Calculated properties

crystal & symmetry & case & theory & remark & result & lab value \\
\hline
Ba1 O8 Pd4 & R-3m, No. 166 & - & DFT-LDA & doubtful: it includes the strain energy of another functional's geometry & E_form -1.06 eV/atom & - \\
In1 N2 S1 Ti4 & P-6m2, No. 187 & -2.4% biaxial strain parallel to (11-20) & GGA-PBEsol & - & mean atomic volume 12.5 Å^3/atom & - \\
calcium ferrite-type CaAl2O4 & Pnma, No. 62 & P = 16 GPa & rigid-ion Morse (force field) & - & mean atomic volume 8.8 Å^3/atom & CaAl2O4 (P21/c) at ambient pressure: volume 12.76 Å³/atom (diffraction) \\
InSb & Cmcm & +3% shear strain between [010] and [100] & HSE & - & near-Fermi-level density of states (DOS, window half-width ≈ 0.4 eV) 0.329 states/eV per atom & - \\
As1 Ba1 Mn1 & P4/nmm, No. 129 & - & SevenNet-0 (machine-learned potential) & doubtful: it relaxed to a cell whose proportions differ from the given one's by over 8%; without LO-TO splitting & highest phonon wavenumber at q = 0 (without LO–TO splitting) 155 cm-1 & - \\
Bi2 Cl1 Gd1 O4 & P4/mmm, No. 123 & -3% biaxial strain parallel to (001) & PBE0 & - & mean atomic volume 16.3 Å^3/atom & unstrained Bi2 Cl1 Gd1 O4 (P4/mmm): volume 16.75 Å³/atom (diffraction) \\
In2 Nb1 O8 Ta1 & P2, No. 3 & -2.4% biaxial strain parallel to (010) & GGA-PBEsol & - & mean atomic volume 11.8 Å^3/atom & - \\
chalcopyrite CuGaSe2 & I-42d, No. 122 & -0.8% biaxial strain parallel to (110) & GGA-PBEsol & - & onset energy of strong light absorption (abs. coeff. 10/μm) 1.526 eV; R(589 nm) 34.51 %; index of refraction at 589 nm 3.172; k (589 nm) 1.403; index of refraction at 193 nm 2.045; k (193 nm) 2.072 & unstrained CuGaSe2 (I-42d): refractive index 2.97 (single crystal, at 810 nm, at 1.53 eV) \\
Ag2 Cu1 Fr1 Te2 & C2/m, No. 12 & - & r²SCAN & doubtful: it relaxed to a cell whose proportions differ from the given one's by over 8% & E_form -0.39 eV/atom & - \\
Al1 Co1 Fe1 & I4mm, No. 107 & - & WC & - & near-Fermi-level density of states (DOS, window half-width ≈ 0.2 eV) 0.660 states/eV per atom; average Fermi velocity 3.079 10⁵ m/s; spin polarisation of the electronic states near the Fermi level -33.32 %; highest spin magnetic moment among all atomic sites 2.038 μ_B; magnetocrystalline anisotropy energy (positive for an easy axis) 0.103 meV atom⁻¹; magnetocrystalline anisotropy energy per unit volume (positive values favor an easy axis) 1.428 MJ/m³ & - \\
Au2Zn3Ga3 & R32 & - & PET-OMAD-S (machine-learned potential) & - & bulk modulus K 98 GPa & - \\
Hf2 S5 Sn1 Te1 & P3m1, No. 156 & +4.5% biaxial strain parallel to (0001) & r²SCAN & doubtful: the average over energy may be far from the value at the Fermi level itself, and can even change the other way & near-Fermi-level density of states (DOS, window half-width ≈ 0.2 eV) 0.059 states/eV per atom & - \\